{"compound": "C17H22B10", "space_group": "P-1", "method": "PET-OMat-S+D3(BJ) (machine-learned potential)", "V/N [Å^3/atom]": 9.1, "measured": "volume 9.63 Å³/atom (293 K, diffraction)"}
{"compound": "monoclinic carbon dioxide", "space_group": "Cc", "method": "SevenNet-l3i5 (machine-learned potential)", "V/N [Å^3/atom]": 8.2, "measured": "CO2 (Pa-3): volume 14.82 Å³/atom (150 K, diffraction)"}
{"compound": "orthorhombic tantalum disulfide", "space_group": "Fmm2", "system": "initial structure Fmm2", "method": "r²SCAN+D3(BJ)", "V/N [Å^3/atom]": 19.7, "measured": "TaS2 (P63/mmc): volume 19.18 Å³/atom (diffraction)"}
{"compound": "trigonal Ca1 I1 O6 Tl1", "space_group": "P312", "method": "r²SCAN-L", "V/N [Å^3/atom]": 14.2}
{"compound": "Au2Al2C3", "space_group": "R3m", "system": "at 1.5 GPa", "method": "DFT (PBEsol)", "V/N [Å^3/atom]": 13.0}
{"compound": "tetragonal Rh8 V1", "space_group": "I4/mmm", "system": "at a pressure of 3 GPa", "method": "r²SCAN+SOC", "V/N [Å^3/atom]": 13.5}
{"compound": "AgGa2PSe2", "space_group": "I-4m2", "system": "+1% biaxial strain in the (001) plane", "method": "hybrid DFT (HSE06)", "V/N [Å^3/atom]": 23.6}
{"compound": "zinc-blende ZnTe", "method": "DFT (r2SCAN)", "V/N [Å^3/atom]": 28.5, "measured": "volume 28.22 Å³/atom (diffraction)"}
{"compound": "Al2PAs", "space_group": "R-3m", "method": "DFT (PBEsol)", "V/N [Å^3/atom]": 22.4}
{"compound": "rhombohedral Cd1 Pb4 S4 Se1", "space_group": "R3m", "system": "+2.25% axial strain in the [11-20] direction", "method": "DFT (PBEsol)", "V/N [Å^3/atom]": 25.1}
{"compound": "SrGaSiH", "space_group": "P3m1", "system": "-1.2% biaxial strain in the (10-10) plane", "method": "PBEsol+D3", "V/N [Å^3/atom]": 17.5, "measured": "unstrained SrGaSiH (P3m1): volume 19.00 Å³/atom (diffraction)"}
{"compound": "CrRh", "space_group": "Pmma", "method": "MACE-MPA-0 (machine-learned potential)", "V/N [Å^3/atom]": 13.1}
{"compound": "VS", "space_group": "Pnma", "system": "-0.8% uniaxial strain along [100]", "method": "DFT (r2SCAN)", "V/N [Å^3/atom]": 13.5, "measured": "unstrained VS (Pnma): volume 14.11 Å³/atom (diffraction)"}
{"compound": "cubic Al1 Ni2 Ti1", "space_group": "Fm-3m", "method": "PET-OMat-S (machine-learned potential)", "V/N [Å^3/atom]": 12.7}
{"compound": "Sr2NiPd", "space_group": "P63/mmc", "method": "DFT (PBEsol)", "V/N [Å^3/atom]": 30.0}
{"compound": "trigonal barium tetragermanate", "space_group": "P321", "system": "(11-20)-plane biaxial strain: +0.8%", "method": "rigid-ion Morse (force field)", "V/N [Å^3/atom]": 14.1, "measured": "unstrained BaGe4O9 (P3): volume 13.17 Å³/atom (diffraction)"}